Simulation summary

[DFT (PBEsol)] ordered In₁.₅Ga₀.₅O₃ [R3, rhombohedral]: total (electronic + ionic) dielectric constant = 14.1
[DD-r2SCANH] delafossite AgGaO₂ [R3̄m, rhombohedral]: computed E_gap = 2.50 eV; vs experiment: band gap 2.38 eV (α, delafossite)
[DFT (PBEsol)] Au6 Co1 Fe2 Zr3 [C2/m, monoclinic]: E_form = -0.22 eV atom⁻¹
[PET-OMat-S (machine-learned potential)] ordered CdTe₀.₂₅Se₀.₇₅ [Pm3̄m, cubic]: E_form = -0.41 eV atom⁻¹
[DFT-LDA] hexagonal NiTe: mean atomic volume = 17.1 Å3/atom; vs experiment: volume 18.15 Å³/atom (diffraction)
[Hartree-Fock] As2 O3 [P31c, trigonal]: computed min. direct gap = 10.88 eV; vs experiment: As2 O3 (monoclinic, P21/c): band gap 4.0 eV
[SevenNet-l3i5 (machine-learned potential)] Cd1 In1 Sb1 Se1 [R3m, rhombohedral]: frequency of the lowest Γ-point optical mode (negative values denote imaginary frequencies) = 31.99 1/cm
[r2SCAN meta-GGA] chalcopyrite InGaP2 [I-42d]: mean atomic volume = 22.8 Å3/atom
[r2SCAN meta-GGA] As1 Rh1 Se1 [P2₁3, cubic], biaxially strained by +1.5% in the (111) plane, cell otherwise fixed: total (electronic + ionic) dielectric constant = 23.2
[DFT (PBEsol)] Cu1 Hf1 Ir1 Sc1 [F4̄3m, cubic]: density of electronic states g(E) within roughly 0.2 eV on either side of the Fermi level = 0.686 states/eV per atom, Fermi-surface average of v_F = 4.009 10⁵ m/s, shear modulus (VRH average) = 51.42 GPa, isotropic Young's modulus in the Voigt–Reuss–Hill (VRH) scheme = 139.3 GPa, stiffness matrix element C11 = 203.8 GPa, stiffness matrix element C12 = 138.5 GPa
[DFT (PBEsol)] Al2 As4 Ca3 [C2/c, monoclinic], biaxially strained by +2.4% in the (010) plane: mean atomic volume = 24.5 Å3/atom
[DFT (PBEsol)] ordered In₀.₆Ga₀.₄As₀.₈Sb₀.₂ [R3m, rhombohedral], biaxially strained by +2% in the (0001) plane, cell otherwise fixed: strain energy = 8.477 meV atom⁻¹, mean in-plane stress σ_∥ (positive = tensile) = 2.383 GPa
[optPBE-vdW] Pt1 S2 Sn1 Te2 [P3m1, trigonal]: mean atomic volume = 26.5 Å3/atom
[DFT (PBEsol)] ordered CaZn₁.₅Cd₀.₅SeTe₂ [C2, monoclinic]: E_form = -0.77 eV atom⁻¹
[DFT (PBEsol)] ordered Cs₀.₅K₀.₅CaAs [P4mm, tetragonal] (remark: without LO-TO splitting): maximum zone-center phonon frequency (no LO-TO splitting) = 221 1/cm
[BEEF-vdW] B11 TiAg [P4/nmm], +2.4% uniaxial strain along [110] (remark: without LO-TO splitting): maximum zone-center phonon frequency (no LO-TO splitting) = 293 1/cm
[r2SCAN meta-GGA] Cd1 Mg2 Zr2 [I4/mmm, tetragonal], in the unit cell of Mg₂Zr₂Zn: frequency of the lowest Γ-point optical mode (negative values denote imaginary frequencies) = 109.5 1/cm
[DFT-LDA] ScGeSe3 [R-3]: computed E_gap = 0.89 eV
[r2SCAN meta-GGA] Al1 As5 B1 Ga3 [Imm2, orthorhombic]: m_h* (harmonic average over directions) = 0.168 m_e
[DFT (PBEsol)] Au1 Cs2 F6 Li1 [I4/mmm, tetragonal], +4.5% shear deformation between [110] and [001] (remark: without LO-TO splitting): maximum zone-center phonon frequency (no LO-TO splitting) = 585 1/cm
[r2SCAN+D3(BJ)-ATM+SOC] Ce2N2Se [P-3m1]: computed min. direct gap = 1.175 eV
[r2SCAN+rVV10+SOC] La4 O12 Ti3 [R3̄, rhombohedral], biaxially strained by +2.4% in the (112̄0) plane: strain energy = 12.60 meV atom⁻¹, mean in-plane stress σ_∥ (positive = tensile) = 6.590 GPa
[PET-OMat-S (machine-learned potential)] In2AlN2P [P3m1]: mean atomic volume = 17.3 Å3/atom
[HSE06+D3(BJ)] t-Se, +3% strain along the [0001] axis, no transverse cell relaxation: computed min. direct gap = 1.372 eV; vs experiment: unstrained Se (P3221): smallest direct gap 1.95 eV (at an unstated temperature)
[r2SCAN meta-GGA] orthorhombic ZnGeN2 [Pna21], +2% uniaxial strain along [100]: total (electronic + ionic) dielectric constant = 10.2
[DFT-LDA] C1 Ge3 Si2 [Imm2, orthorhombic]: mean atomic volume = 17.2 Å3/atom
[vdW-DF-C09] ordered Zr₀.₅Ti₀.₅Cl₃ [Fm3̄m, cubic] (remark: not the ground state): density of electronic states g(E) within roughly 0.4 eV on either side of the Fermi level = 0.483 states/eV per atom, spin polarization near the Fermi level = 59.10 %, largest on-site spin moment = 1.417 μ_B
[DFT (PBEsol)] Co2 Nb1 Ni1 [P4/mmm, tetragonal]: frequency of the lowest Γ-point optical mode (negative values denote imaginary frequencies) = 177.8 1/cm
[r2SCAN meta-GGA] Sb3AsNb4O16 [P1]: E_form = -2.24 eV atom⁻¹
[DFT (PBEsol)] Ir1 Pt1 Rh2 [I4/mmm, tetragonal] (remark: without LO-TO splitting): maximum zone-center phonon frequency (no LO-TO splitting) = 225 1/cm
[HSE06 hybrid DFT] As3 Cu1 Pb2 [Cc, monoclinic], biaxially strained by +3% in the (010) plane: mean atomic volume = 28.5 Å3/atom
[MACE-MPA-0 (machine-learned potential)] Ag2 Br4 Pb1 [C2/m, monoclinic], biaxially strained by +0.75% in the (010) plane: frequency of the lowest Γ-point optical mode (negative values denote imaginary frequencies) = 19.06 1/cm